In the lab, Fe12BaO19 (P63/mmc) shows a volume of 10.55 Å³/atom (diffraction). M-type hexaferrite Fe12BaO19 was studied in PBE, where its volume equals 10.9 Å³/atom.
In experiments on GaLaO3 (Pnma), the volume is 11.74 Å³/atom (diffraction). Within LDA, orthorhombic GaLaO3 is found to have a volume of 11.4 Å³/atom.